{"formula": "ordered In₀.₅Ga₀.₅Se₀.₅Te₀.₅", "case": "two-dimensional crystal, double layer, 180° relative rotation, Se facing a hollow of the other layer", "xc": "PBE+D4", "remark": "doubtful", "ionization potential [eV]": 4.76}
{"formula": "Ga1 Sb1 Se2 Te1", "case": "two-dimensional crystal, bilayer, one layer rotated by 180°, Se directly above Se", "xc": "PBEsol+D3", "density of states within about 0.2 eV of the Fermi energy [states/eV per atom]": 0.149}
{"formula": "BiSbSe2Te", "case": "sheet, two layers, parallel, Se over Te", "xc": "r2SCAN+rVV10", "EA [eV]": 4.74}
{"formula": "GeC3", "sg": "P-4m2", "xc": "DFT-r2SCAN", "enthalpy of formation [eV/atom]": 0.84}
{"formula": "ordered CdS₀.₅Se₀.₅", "sg": "P3m1", "xc": "MACE-MPA-0 (machine-learned potential)", "cell volume per atom [Å³ per atom]": 28.2}
{"formula": "Cd2 Mg1 N2", "sg": "I4/mmm", "xc": "DFT-PBEsol", "cell volume per atom [Å³ per atom]": 15.0}
{"formula": "MgCdZn2O4", "sg": "P-4m2", "case": "1 + 1 superlattice", "xc": "SevenNet-l3i5 (machine-learned potential)", "cell volume per atom [Å³ per atom]": 13.4}
{"formula": "Mo1 S2 Se2 Ta1", "sg": "P3m1", "case": "periodic 4/4 multilayer", "xc": "rev-vdW-DF2", "mass density [g/cc]": 6.924, "nearest-neighbor distance averaged over all atoms [Å]": 2.506, "lattice constant a [Å]": 3.308, "cell length c [Å]": 25.25, "mean Se–neighbor distance (3 nearest neighbors) [Å]": 2.553, "mean S–neighbor distance (3 nearest neighbors) [Å]": 2.459}
{"formula": "Cd2Zn2TeSe2S", "sg": "R3m", "case": "1 + 1 superlattice", "xc": "DFT (LDA)", "theoretical band gap [eV]": 0.24}
{"formula": "ordered LiBr₀.₅Cl₀.₅", "sg": "R3̄m", "case": "periodic 2/2 multilayer", "xc": "DFT-PBE", "cell volume per atom [Å³ per atom]": 19.0}
{"formula": "manganese antimonide", "sg": "P6₃/mmc", "xc": "MACE-MPA-0 (machine-learned potential)", "cell volume per atom [Å³ per atom]": 20.2, "expt.": "volume 21.42 Å³/atom (diffraction)"}
{"formula": "ordered Ta₀.₅Nb₀.₅P", "sg": "Imm2", "xc": "PET-OMat-S (machine-learned potential)", "cell volume per atom [Å³ per atom]": 16.1}
{"formula": "Ge2 Pt1 Ti1", "sg": "Pmn2₁", "xc": "DFT-PBEsol", "lattice constant a [Å]": 3.697, "unit-cell parameter b [Å]": 5.612, "cell length c [Å]": 6.264, "mass density [g/cc]": 9.920, "nearest-neighbor distance averaged over all atoms [Å]": 2.561, "mean Ge–neighbor distance (8 nearest neighbors) [Å]": 2.658}
{"formula": "ordered HfNI₀.₅Br₀.₅", "case": "two-dimensional crystal", "xc": "PBE+D3(BJ)", "enthalpy of formation [eV/atom]": -1.72}
{"formula": "Hf1 Se1 Te1", "sg": "C2/m", "xc": "PBE+D3(BJ)", "enthalpy of formation [eV/atom]": -1.07}
{"formula": "CdCl2", "case": "sheet", "xc": "MS2", "theoretical band gap [eV]": 4.47}
{"formula": "indium monotelluride", "case": "two-dimensional crystal, 2L, θ = 0°, Te-over-hollow registry", "xc": "RPBE+D3(BJ)", "remark": "doubtful", "EA [eV]": 3.89}
{"formula": "indium monosulfide", "case": "two-dimensional crystal, bilayer, one layer rotated by 180°, S directly above S", "xc": "PBE+D3(BJ)", "EA [eV]": 4.64}
{"formula": "diamond-cubic germanium", "sg": "Fd3̄m", "xc": "DFT-r2SCAN", "cell volume per atom [Å³ per atom]": 22.8, "expt.": "volume 22.63 Å³/atom (298 K, diffraction)"}
{"formula": "Ga2NP", "sg": "P3m1", "xc": "revPBE", "remark": "doubtful: it includes the strain energy of another functional's geometry", "enthalpy of formation [eV/atom]": -0.08}
{"formula": "Al1 As2 P2 Sb3", "sg": "Pmm2", "case": "periodic 1/1 multilayer", "xc": "DFT-PBE", "density of states within about 0.4 eV of the Fermi energy [states/eV per atom]": 0.221}
{"formula": "Ni1 Ru1 Si4", "sg": "P4/mmm", "case": "periodic 1/1 multilayer", "xc": "PET-OMat-S (machine-learned potential)", "cell volume per atom [Å³ per atom]": 14.3}
{"formula": "molybdenum ditelluride", "case": "two-dimensional crystal", "xc": "DFT-r2SCAN", "EA [eV]": 3.78}
{"formula": "Rh", "sg": "Fm-3m", "xc": "DFT-PBEsol", "nearest-neighbor distance averaged over all atoms [Å]": 2.672, "lattice constant a [Å]": 3.779, "mean Rh–neighbor distance (12 nearest neighbors) [Å]": 2.672, "expt.": "a = 3.803 Å (296 K, X-ray diffraction)"}